Calculated properties

According to HSE06 hybrid DFT, tin incorporated on the phosphorus sublattice (SnP) in CuPS3 (P42/mnm) (1 in every 8 substituted) has a theoretical width of the largest electronic gap close to EF of 2.163 eV and a theoretical energy of the lowest unoccupied state relative to the highest occupied state of 0.000 eV. In experiments on undoped CuPS3 (P42/mnm), the band gap is 2.2 eV (298 K, UV-vis diffuse reflectance).